{"formula": "ThSiO4", "sg": "#141", "xc": "PET-MAD, quasi-harmonic to first order (on a structure that the potential relaxed and DFT didn't)", "MLIP-predicted CLTE at T = 300 K, averaged over the three axes [ppm/K]": 2.2, "linear thermal expansivity α averaged over 300–1000 K with a machine-learned force field [ppm/K]": 3.2, "Grüneisen parameter γ at 300 K (MLIP)": 0.47, "αa(300 K) from a machine-learned interatomic potential [ppm/K]": 0.5, "b-axis CTE at 300 K (ML potential) [ppm/K]": 0.5, "MLIP-predicted c-axis CTE at 300 K [ppm/K]": 5.4, "lab value": "linear thermal expansion coefficient = 2.5 10⁻⁶/K (zircon structure, 298 to 773 K), linear thermal expansion coefficient = 2.5 10⁻⁶/K (in the basal plane, 298 to 773 K, quoted from Subbarao), linear thermal expansion coefficient = 5.1 10⁻⁶/K (along c, 298 to 1173 K)"}
{"formula": "K2MnPdCl6", "sg": "#11", "xc": "r2SCAN+U", "cell volume per atom [Å3/atom]": 24.3}
{"formula": "CsMgAuS2", "sg": "Cmme", "xc": "r2SCAN", "ε_elec from r2SCAN": 4.35}
{"formula": "Be2MnN2", "sg": "#15", "xc": "PBE", "bulk elastic modulus [GPa]": 168}
{"formula": "PbICl", "sg": "#189", "xc": "r2SCAN+rVV10", "cell volume per atom [Å3/atom]": 29.6}
{"formula": "D022 NbAl3", "xc": "r2SCAN", "density [g/cm^3]": 4.58, "formation energy with respect to competing phases [meV atom⁻¹]": -79, "energy of cohesion [eV/atom]": 4.78, "D(EF) [per eV per atom]": 0.13, "lab value": "NbAl3 (DO22, I4/mmm): density = 4.5 g/cm³ (approximate)"}
{"formula": "Na3MnCrS5", "sg": "#12", "xc": "PBE", "density [g/cm^3]": 3.00, "formation energy with respect to competing phases [meV atom⁻¹]": 8, "energy of cohesion [eV/atom]": 3.54}
{"formula": "LiTlO2", "sg": "#141", "xc": "DD-r2SCANH with spin-orbit coupling", "calculated energy gap [eV]": 1.58}